First-principles data

Experimentally, Pd2Si (P-62m) has a formation enthalpy of -240 kJ/mol (298 K). Within DFT-PBEsol, Pd2Si (P-62m) is found to have an E_form of -0.7 eV per atom.
When AlFeCo2 (alloy, Pm-3m) is measured, the formation enthalpy is -90 kJ/mol (298 K, high-temperature direct synthesis calorimetry). Within DFT-PBEsol, tetragonal AlFeCo2 (P4/mmm) (remark: doubtful: it includes the strain energy of another functional's geometry) is found to have an E_form of -0.3 eV per atom.
Within DFT (LDA), a 2D sheet of ReWMoS5Se (remark: doubtful: it includes the strain energy of another functional's geometry) is found to have an E_form of -0.7 eV per atom.
monoclinic ordered Zr0.75Ti0.25Te2 (P2/m) was studied in DFT-PBE (remark: doubtful: it includes the strain energy of another functional's geometry), where its E_form equals -0.8 eV per atom.